First-principles data

| formula | space group | theory | volume [Å3/atom] | expt. |
|---|---|---|---|---|
| ThMnCoSi2 (thorium manganese cobalt silicide) | I4/mmm, tetragonal | r²SCAN | 17 | - |
| Cs6K6As2Te3 | R-3m, rhombohedral | GGA-PBE | 50 | - |
| Na11Ni5O16 (sodium nickel oxide) | Cm, monoclinic | r2SCAN+U | 10 | - |
| hafnia (HfO2) | P4/nmm, tetragonal | GGA-PBE | 11 | HfO2 (P21/c): volume = 11.53 Å³/atom (diffraction) |